Calculated properties

crystal, symmetry, system, theory, remark, result, experiment
rhombohedral ordered In0.5Al0.5P0.5As0.5, #160, "neutral arsenic on the indium site (AsIn), supercell size: 28 atoms", GGA-PBEsol, -, theoretical widest gap near the Fermi level 0.674 eV; theoretical gap between filled and empty levels 0.674 eV, -
rhombohedral silver chromium disulfide (AgCrS2), #160, "(11-20) face, 3.5-Å-thick slab", GGA-PBE, -, surface energy 0.39 J/m², -
tetragonal Ca4ZnO5, #87, "(110) face, 21.1-Å-thick slab", GGA-PBE, -, ionization energy 3.61 eV, -
hexagonal mercury (Hg), #191, "neutral native mercury interstitial (Hg_{i}), supercell size: 27 atoms", GGA-PBE, -, density of states within about 0.4 eV of the Fermi level 0.202 states/eV per atom, -
trigonal SrMg2FeH8, #164, -, GGA-PBE, -, volume 9.6 Å³ per atom, -
orthorhombic CaZrO3, Pnma, -, rigid-ion Morse (force field), -, volume 12.9 Å³ per atom, volume 12.87 Å³/atom (diffraction)
WMo3Se3Te5, Pm, "neutral Te vacancy (site 3 of 5), 24-atom cell, from the pure elements", PBE+D3(BJ), -, formation energy 2.87 eV, -
cubic sodium hexafluoroarsenate (NaAsF6), #225, "(001) face, 12.1-Å-thick slab", GGA-PBEsol, -, electron affinity 4.57 eV, -
ScNbS4, P2/m, "sheet, 1 layer", GGA-PBE, -, density of states within about 0.2 eV of the Fermi level 0.101 states/eV per atom, -
orthorhombic sodium selenate (Na2SeO4), #70, "neutral selenium on the sodium site (SeNa), supercell size: 28 atoms", r²SCAN, -, mean outward shift of the defect site's first shell of neighbours 0.174 Å; largest shift of a host atom 0.433 Å, -
Ge5SSe2Te2, Cm, "(010) surface, 6.0 Å film", DFT-LDA, doubtful: it includes the strain energy of another functional's geometry, surface energy 0.52 J/m², -
monoclinic MoReS2Se2, #8, "two-dimensional (2D) nanosheet, layer count 2", PBE+D3(BJ), -, density of states within about 0.2 eV of the Fermi level 0.445 states/eV per atom, -
rhombohedral ordered Ge0.75Si0.25, #160, "indium dopant on a germanium site (InGe) (next to 4 Ge), sublattice concentration 1/21", WC, doubtful: it includes the strain energy of another functional's geometry, substitution energy 0.83 eV, -
MgY2Se4, Fd-3m, "Hf substituting for Y, 25% Hf", GGA-PBE, -, lattice constant a 11.54 Å; mean distance from the doped site to its 6 nearest neighbours 2.732 Å; change in volume per atom -3.603 %, -
rhombohedral BiSb3Se2Te4, #160, "tin dopant on an antimony site (SnSb) (site 3 of 3), with 11.1% tin", PBE+D3(BJ), -, lattice constant a 4.201 Å; lattice constant c 58.76 Å; mean distance from the doped site to its 6 nearest neighbours 3.003 Å; change in volume per atom -0.255 %, -
NaTl-type LiCd, Fd-3m, "(111) surface, 15.3 Å film", rSCAN, -, density of states within about 0.2 eV of the Fermi level 0.440 states/eV per atom, -